DFT results

Crystal; Symmetry; Case; Theory; Remark; Result; observed
ordered Co2Hf0.5Zr0.5Si2; Cmmm; -; PBEsol; -; "lattice parameter along the a axis 5.228 Å; b-axis lattice constant 9.552 Å; unit-cell edge length c 5.228 Å; crystal density 7.858 g/cm³; mean NN distance 2.346 Å; shortest Hf–neighbor distance in the first coordination shell 2.861 Å"; -
AuCu3Sn4; P2/m; -0.8% biaxial strain in the (001) plane; PBE; -; "lattice parameter along the a axis 5.181 Å; b-axis lattice constant 4.244 Å; unit-cell edge length c 7.435 Å; crystal density 8.762 g/cm³; mean NN distance 2.653 Å; shortest Au–neighbor distance in the first coordination shell 2.590 Å"; -
GaVO2Se2; P-6m2; -; PBE+D3(BJ); -; "lattice parameter along the a axis 2.786 Å; unit-cell edge length c 13.36 Å; crystal density 5.746 g/cm³; mean NN distance 2.377 Å"; -
LiLaCr2O6; Pmc2_1; -; PBE+U; -; "lattice parameter along the a axis 7.589 Å; b-axis lattice constant 5.326 Å; unit-cell edge length c 5.470 Å"; -
MgMnTi2O6; R3; -; PBE+U; -; "lattice parameter along the a axis 5.147 Å; unit-cell edge length c 14.21 Å"; -
ordered W0.125Mo0.875N; Cm; +3% biaxial strain in the (010) plane; r²SCAN; -; "lattice parameter along the a axis 10.35 Å; b-axis lattice constant 5.635 Å; unit-cell edge length c 5.803 Å; crystal density 9.499 g/cm³; mean NN distance 2.180 Å; shortest Mo–neighbor distance in the first coordination shell 2.149 Å"; -
Pb2CoV2O8; P21/m; -; PBE+U; -; "lattice parameter along the a axis 7.596 Å; b-axis lattice constant 6.424 Å; unit-cell edge length c 8.986 Å; interaxial angle β in the conventional cell 112.5 degrees"; -
ordered GaTe0.5Se0.25S0.25; P3m1; -; PBE+D3(BJ); -; "lattice parameter along the a axis 3.902 Å; unit-cell edge length c 16.05 Å; crystal density 5.064 g/cm³; mean NN distance 2.495 Å"; -
ordered Ge0.5Si0.5C; R3m; at 4 GPa; PBE+D3(BJ); -; "lattice parameter along the a axis 3.128 Å; unit-cell edge length c 16.29 Å; crystal density 4.503 g/cm³; mean NN distance 1.889 Å; shortest Si–neighbor distance in the first coordination shell 1.855 Å; distance from silicon to the furthest atom in its first coordination sphere 1.855 Å"; -
Zn2STe; P3m1; -1.5% uniaxial strain along [1-100]; PBEsol; -; "lattice parameter along the a axis 4.001 Å; unit-cell edge length c 19.91 Å; crystal density 5.186 g/cm³; mean NN distance 2.405 Å; shortest S–neighbor distance in the first coordination shell 2.301 Å; distance from sulfur to the furthest atom in its first coordination sphere 2.419 Å"; -
ZnGaPS; R3m; -1.5% biaxial strain in the (0001) plane; PBEsol; -; "lattice parameter along the a axis 3.761 Å; unit-cell edge length c 18.90 Å; crystal density 4.264 g/cm³; mean NN distance 2.318 Å; shortest S–neighbor distance in the first coordination shell 2.336 Å; distance from sulfur to the furthest atom in its first coordination sphere 2.336 Å"; -
LaScNiO4; I4mm; at 2 GPa; PBEsol; -; "lattice parameter along the a axis 3.663 Å; unit-cell edge length c 11.98 Å; crystal density 6.335 g/cm³; mean NN distance 1.971 Å; shortest Sc–neighbor distance in the first coordination shell 2.028 Å; distance from scandium to the furthest atom in its first coordination sphere 2.028 Å"; -
SrFe2P4O14; P-1; +3% biaxial strain in the (001) plane; PBEsol; not the ground state; "lattice parameter along the a axis 4.962 Å; b-axis lattice constant 7.361 Å; unit-cell edge length c 7.678 Å; crystal density 3.401 g/cm³; mean NN distance 1.626 Å; shortest Fe–neighbor distance in the first coordination shell 1.949 Å"; SrFe2P4O14 (P-1): a = 4.795, b = 7.108, c = 7.83 Å (diffraction, on the paper's own axes)
Mo3VS7Se; Cm; -; PBE+D3(BJ); -; "lattice parameter along the a axis 24.60 Å; b-axis lattice constant 3.164 Å; unit-cell edge length c 5.480 Å; crystal density 5.129 g/cm³; mean NN distance 2.383 Å; interaxial angle β in the conventional cell 102.8 degrees"; -
Li3Cr2NiO6; C2/m; -; PBE+U; -; "lattice parameter along the a axis 12.87 Å; b-axis lattice constant 2.941 Å; unit-cell edge length c 5.879 Å; interaxial angle β in the conventional cell 103.2 degrees"; -
YCr6Ge6; P6/mmm; +0.5% uniaxial strain along [0001]; PBEsol; -; "lattice parameter along the a axis 5.033 Å; unit-cell edge length c 8.265 Å; crystal density 7.662 g/cm³; mean NN distance 2.551 Å; shortest Ge–neighbor distance in the first coordination shell 2.524 Å; distance from germanium to the furthest atom in its first coordination sphere 3.173 Å"; unstrained YCr6Ge6 (HfFe6Ge6-type, P6/mmm): a = 5.169, c = 8.279 Å (powder X-ray diffraction)
Cs4ZnCl6; Im-3m; at 1.5 GPa; PBEsol; -; "lattice parameter along the a axis 9.276 Å; crystal density 3.369 g/cm³; mean NN distance 2.784 Å; shortest Cs–neighbor distance in the first coordination shell 3.284 Å; distance from cesium to the furthest atom in its first coordination sphere 3.284 Å; ΔV/V0 -9.425 %"; -
ordered Ga0.25Al0.75P0.75As0.25; Cm; +1% biaxial strain in the (001) plane; PBEsol; -; "lattice parameter along the a axis 13.06 Å; b-axis lattice constant 3.939 Å; unit-cell edge length c 6.711 Å; crystal density 3.116 g/cm³; mean NN distance 2.383 Å; shortest Al–neighbor distance in the first coordination shell 2.363 Å"; -
ordered CoGe0.25Si0.75; P2_1; at 10 GPa; PBE; -; "lattice parameter along the a axis 6.228 Å; b-axis lattice constant 4.417 Å; unit-cell edge length c 6.264 Å; crystal density 7.567 g/cm³; mean NN distance 2.306 Å; shortest Co–neighbor distance in the first coordination shell 2.287 Å"; -
NbTi3Si2Ge2; Pmmm; +1% uniaxial strain along [001]; r²SCAN; -; "lattice parameter along the a axis 3.616 Å; b-axis lattice constant 4.568 Å; unit-cell edge length c 7.556 Å; crystal density 5.828 g/cm³; mean NN distance 2.608 Å; shortest Ti–neighbor distance in the first coordination shell 2.592 Å"; -
Ba2OS; R-3m; +2% biaxial strain in the (0001) plane; PBEsol; -; "lattice parameter along the a axis 4.232 Å; unit-cell edge length c 20.25 Å; crystal density 5.117 g/cm³; mean NN distance 2.911 Å; shortest Ba–neighbor distance in the first coordination shell 2.846 Å; distance from barium to the furthest atom in its first coordination sphere 3.105 Å"; -
Co7Pd3; P3m1; -0.5% uniaxial strain along [1-100]; PBE; -; "lattice parameter along the a axis 2.614 Å; unit-cell edge length c 20.86 Å; crystal density 9.807 g/cm³; mean NN distance 2.506 Å; shortest Co–neighbor distance in the first coordination shell 2.423 Å; distance from cobalt to the furthest atom in its first coordination sphere 2.672 Å"; -
MgPbGe2N4; Cm; -; PBE; -; "lattice parameter along the a axis 9.292 Å; b-axis lattice constant 5.674 Å; unit-cell edge length c 5.262 Å; crystal density 6.247 g/cm³; mean NN distance 1.945 Å; interaxial angle β in the conventional cell 124.0 degrees"; -
Cd6Se5Te; R3; +2% uniaxial strain along [0001]; LDA; -; "lattice parameter along the a axis 7.407 Å; unit-cell edge length c 21.54 Å; crystal density 5.824 g/cm³; mean NN distance 2.628 Å; shortest Se–neighbor distance in the first coordination shell 2.605 Å; distance from selenium to the furthest atom in its first coordination sphere 2.656 Å"; -
super-tetragonal BiFeO3; -; -0.8% biaxial strain in the (001) plane; rev-vdW-DF2; -; "lattice parameter along the a axis 3.685 Å; unit-cell edge length c 4.797 Å; crystal density 7.975 g/cm³; mean NN distance 1.993 Å; shortest Fe–neighbor distance in the first coordination shell 1.858 Å; distance from iron to the furthest atom in its first coordination sphere 1.961 Å"; unstrained BiFeO3 (R3c): density = 8.31 g/cm³ (polycrystal, pycnometer)
Ga6AlN3As4; R3m; +2% biaxial strain in the (0001) plane; PBEsol; -; "lattice parameter along the a axis 3.731 Å; unit-cell edge length c 62.96 Å; crystal density 5.166 g/cm³; mean NN distance 2.168 Å; shortest N–neighbor distance in the first coordination shell 1.923 Å; distance from nitrogen to the furthest atom in its first coordination sphere 2.218 Å"; -
ordered PtNiGe0.5Si1.5; Pm; -; PBEsol; -; "lattice parameter along the a axis 5.321 Å; b-axis lattice constant 3.505 Å; unit-cell edge length c 5.892 Å; crystal density 10.04 g/cm³; mean NN distance 2.347 Å; interaxial angle β in the conventional cell 90.26 degrees"; -
double perovskite Ba2ZnMoO6; -; -; PBE; -; "lattice parameter along the a axis 8.210 Å; crystal density 6.386 g/cm³; mean NN distance 2.156 Å; shortest Mo–neighbor distance in the first coordination shell 1.942 Å; distance from molybdenum to the furthest atom in its first coordination sphere 1.942 Å"; a = 8.103 Å
ordered Ge0.5Si0.5O2; P2_1; -0.75% biaxial strain in the (001) plane; PBEsol; -; "lattice parameter along the a axis 4.938 Å; b-axis lattice constant 4.975 Å; unit-cell edge length c 7.030 Å; crystal density 3.168 g/cm³; strain perpendicular to the (001) plane 0.146 %"; -
SnSi; F-43m; -1.5% biaxial strain in the (111) plane; PBEsol; -; "lattice parameter along the a axis 5.951 Å; crystal density 4.628 g/cm³; mean NN distance 2.572 Å; shortest Sn–neighbor distance in the first coordination shell 2.572 Å; distance from tin to the furthest atom in its first coordination sphere 2.592 Å; strain perpendicular to the (111) plane 0.736 %"; -
demicheleite-(Cl) (BiSCl); Pnma; -3% uniaxial strain along [010]; PBE+D3(BJ); -; "lattice parameter along the a axis 7.808 Å; b-axis lattice constant 3.868 Å; unit-cell edge length c 9.914 Å; crystal density 6.134 g/cm³; mean NN distance 2.737 Å; shortest Bi–neighbor distance in the first coordination shell 2.645 Å"; "BiSCl (Pnma): a = 7.75, b = 3.994, c = 9.976 Å (powder X-ray diffraction, on the paper's own axes); unstrained BiSCl (Pnma): density = 6.04 g/cm³ (298 K, X-ray)"
h-LuMnO3; P6_3cm; -; PBE+U; -; "lattice parameter along the a axis 6.081 Å; unit-cell edge length c 11.43 Å"; a = 6.046, c = 11.394 Å (hexagonal YMnO3 type)